[vdW-DF-cx] LaRhNiSnAs(100) slab (P4/nmm), 8.6 Å film: electron work function = 3.8 eV
[HSE06] Y2Au3Al4Sn (P-4m2): density of states within about 0.4 eV of the Fermi energy = 0.256 states/eV per atom
[PBEsol] K2Na2PdPtAs4 (C2/m): E_f = -0.5 eV/atom
[r²SCAN] Y5Cu4Al(110) slab (P4/mmm), 4.9 Å film: γ_surf = 1.2 J m-2
[r2SCAN+rVV10] MgZnO2 (Pmc21): theoretical largest eigenvalue gap in the neighborhood of the Fermi level = 2.094 eV, theoretical HOMO-LUMO gap = 2.094 eV [expt.: Mg0.5Zn0.5O (alloy): band gap = 4.5 eV (film)]
[HSE06] Ta3Ti2VC6 (P-1), W substituting for Ta (site 2 of 2), 1 in 6: substitutional energy = 1.7 eV
[PBEsol] WPt2 (P6/mmm): cell volume per atom = 15 Å³/atom
[PET-OMAD-S (machine-learned potential)] BeAg2SnSe4 (I-42m), Cu substituting for Be, 1 in 4: substitutional energy = 1.2 eV
[optPBE-vdW] Ca2PdZn4Si3 (P-4m2), Cd-for-Ca substitution (CdCa), 1 in 8 (remark: doubtful: it includes the strain energy of another functional's geometry): substitutional energy = 2.4 eV
[SCAN+rVV10] KMnCO3F (P-6c2), Au substituting for Mn, 1 in 6 (remark: not the ground state; doubtful): theoretical largest eigenvalue gap in the neighborhood of the Fermi level = 0.978 eV
[r²SCAN] VFe4Ga3 (I4/mmm), neutral Ga vacancy (Vac(Ga)) (site 2 of 2), 32-atom cell, from the pure elements (remark: doubtful: it relaxed to a cell whose proportions differ from the given one's by over 8%): defect formation energy = 1.4 eV
[HSE06] Au2Ag8In (C2/m): theoretical bandgap energy = 0.0 eV
[PBEsol] Ca3PtGa3Sn2(10-10) slab (P-62m), 12.5 Å film: theoretical bandgap energy = 0.0 eV
[r²SCAN] YRh2As2 (P4/nmm), neutral Y vacancy (VY), 30-atom cell: average outward movement of the atoms coordinating the defect site = -0.002 Å, displacement d_max of the most displaced host atom = 0.069 Å
[HSE06] Ca3CoMnO6 (R-3c), neutral Co vacancy, 44-atom cell (remark: doubtful): theoretical largest eigenvalue gap in the neighborhood of the Fermi level = 1.448 eV [expt.: Ca3CoMnO6 (R-3c): band gap = 1.73 eV (film, UV-visible absorption)]
[r²SCAN] CaZrP2O8 (C2/m): P–neighbour distance averaged over the 4 closest atoms = 1.536 Å
[optB88-vdW] W2ReO9 (Cmmm), Nb-for-W substitution (NbW), 1 in 4: density of states within about 0.4 eV of the Fermi energy = 0.093 states/eV per atom
[vdW-DF3-opt2] ZrNi4P2(001) slab (P42/mnm), 8.9 Å film: electron work function = 4.7 eV
[r²SCAN] SrRu2O6 (P-31m), C-for-O substitution (CO), 5.56% C (remark: doubtful): total spin moment per cell = 8 μ_B, highest spin moment of any atom = 1.666 μ_B
[r²SCAN] SiGe (P21/m): lattice parameter a = 5.548 Å, lattice constant b = 3.923 Å, c lattice constant = 7.843 Å
[optB88-vdW] Pd3S (Cmcm), Mo-for-Pd substitution (MoPd) (10-fold site), 1 in 24 (remark: doubtful: it includes the strain energy of another functional's geometry): substitutional energy = 0.4 eV
[PBEsol] Ag2CdSiS3Te (Cm): theoretical bandgap energy = 0.5 eV
[r²SCAN] Mo4Ge3Si5 (P4mm), neutral Si vacancy (VSi) (site 2 of 5), 48-atom cell, from the pure elements: defect formation energy = 2.2 eV
[LDA] BaMgAgGa (R3m): density of states within about 0.2 eV of the Fermi energy = 0.583 states/eV per atom, average Fermi velocity = 3.770 10⁵ m/s
[PET-MAD-S 1.6 (machine-learned potential)] Cu8In (I4/mmm): cell volume per atom = 13 Å³/atom
[BEEF-vdW] Ag2Cu (Fmmm), (001) surface, 16.4 Å film: electron work function = 4.4 eV
[r²SCAN] Rb2ReBr6 (Fm-3m), (111) surface, 12.1 Å film (remark: not the ground state): highest spin moment of any atom = 2.198 μ_B
[HSE06] Ag3AuSe2 (I4132), Bi substituting for Se, 1 in 8 (remark: doubtful: it includes the strain energy of another functional's geometry): substitutional energy = 1.4 eV
[HSEsol] orthorhombic perovskite KNbO3: theoretical largest eigenvalue gap in the neighborhood of the Fermi level = 3.350 eV, theoretical HOMO-LUMO gap = 3.350 eV
[r²SCAN] In3GaTeSe2S (Pm) (remark: doubtful: it includes the strain energy of another functional's geometry): mixing energy relative to In4TeSe2S and Ga4TeSe2S in the Pm structure = -0.053 meV atom⁻¹
[AM05] Ca5Ge3 (I4/mcm), Si-for-Ge substitution (SiGe) (8-fold site), 1 in 12: density of states within about 0.4 eV of the Fermi energy = 0.529 states/eV per atom
[vdW-DF2] CoCuInBi (Pmc21) (remark: doubtful: it includes the strain energy of another functional's geometry): E_f = 0.6 eV/atom